DFT results

* tetragonal RePd8 (I4/mmm): r2SCAN+rVV10 mean atomic volume 14.6 Å³/atom
* cubic YGa3 (Pm-3m): r2SCAN mean atomic volume 19.1 Å³/atom
* cubic Si3Ge5 (P-43m): PET-OMat-S (machine-learned potential) mean atomic volume 22.4 Å³/atom
* hexagonal TiPtSi (P-62m): PBEsol mean atomic volume 14.6 Å³/atom
* trigonal Mg5ZnTe6 (P-31m), -2% axial strain in the [0001] direction: PET-MAD-S 1.6 (machine-learned potential) mean atomic volume 25.7 Å³/atom
* monoclinic Cu2ZnSiS4 (Pc), +2% axial strain in the [100] direction: vdW-DF3-opt1 mean atomic volume 17.9 Å³/atom [experiment: unstrained Cu2ZnSiS4 (Pmn21): volume 18.26 Å³/atom (296 K, diffraction)]
* orthorhombic Ba6NaCd2In3 (Immm), +2% equibiaxial strain in (010): PET-OMAD-S (machine-learned potential) mean atomic volume 38.0 Å³/atom
* cubic K2PdH6 (Fm-3m): MS1 mean atomic volume 15.3 Å³/atom
* orthorhombic Ag2AlF5 (Immm): r2SCAN mean atomic volume 12.9 Å³/atom
* hexagonal Li3Bi (P63/mmc): GAM mean atomic volume 23.1 Å³/atom
* γ-Ge3N4 (Fd-3m), +2% uniaxial strain along [001]: rMS-RPBEl mean atomic volume 10.1 Å³/atom
* monoclinic Cs3KAu2AsP (Pm): PET-OMat-S (machine-learned potential) mean atomic volume 36.3 Å³/atom
* trigonal Ga2AsSb (P3m1), -1.2% axial strain in the [11-20] direction: LDA mean atomic volume 24.8 Å³/atom
* delafossite AgAlO2 (R-3m), +1.6% equibiaxial strain in (0001): rVV10 mean atomic volume 11.8 Å³/atom [experiment: unstrained AgAlO2 (P63/mmc): volume 11.09 Å³/atom (diffraction)]
* rhombohedral Rb2K2BeAs2 (R-3m): PET-OMAD-S (machine-learned potential) mean atomic volume 35.6 Å³/atom
* trigonal Ga2AlPSb2 (P3m1), -1.5% axial strain in the [1-100] direction: PBEsol mean atomic volume 25.7 Å³/atom
* monoclinic KSbS2 (C2/c), +1.5% axial strain in the [010] direction: r2SCAN mean atomic volume 30.1 Å³/atom
* orthorhombic Zr3NbN4 (Pmm2): SevenNet-0 (machine-learned potential) mean atomic volume 11.9 Å³/atom
* BaCaZn2Ge2 (P-3m1): r2SCAN+SOC mean atomic volume 24.4 Å³/atom
* triclinic AgCuCdSnSeS3 (P1): PET-MAD-S 1.6 (machine-learned potential) mean atomic volume 23.6 Å³/atom
* AuSnBi (F-43m): r2SCAN mean atomic volume 27.2 Å³/atom
* Rb4Li2BiSb (Amm2), +1.5% uniaxial strain along [001]: rev-vdW-DF2 mean atomic volume 41.4 Å³/atom
* rhombohedral Cu3Ni (R-3m): HSE06 mean atomic volume 11.6 Å³/atom
* rhombohedral Mg3ZrRh4 (R-3m): PBEsol mean atomic volume 15.3 Å³/atom
* Ag2SiSe2Te (Cmc21): PBEsol mean atomic volume 25.8 Å³/atom
* orthorhombic V5Pb (Cmmm): PBEsol mean atomic volume 14.5 Å³/atom
* wakefieldite (YVO4), pressurized to 6 GPa: r2SCAN mean atomic volume 12.8 Å³/atom [experiment: YVO4 (I41/amd) at ambient pressure: volume 13.28 Å³/atom (diffraction)]
* tetragonal CdAs2 (I4122), -3% equibiaxial strain in (001): PBEsol mean atomic volume 23.8 Å³/atom
* tetragonal WMoGa (I4mm): rSCAN mean atomic volume 15.3 Å³/atom
* Pb4Se2STe (Cm), +2% uniaxial strain along [001]: PBEsol mean atomic volume 29.1 Å³/atom
* cubic Mg6GeO8 (Fm-3m), -3% equibiaxial strain in (001): PET-OMAD-S (machine-learned potential) mean atomic volume 9.5 Å³/atom
* rhombohedral MgSe2 (R-3m), +1.2% equibiaxial strain in (0001): HSE06 mean atomic volume 25.3 Å³/atom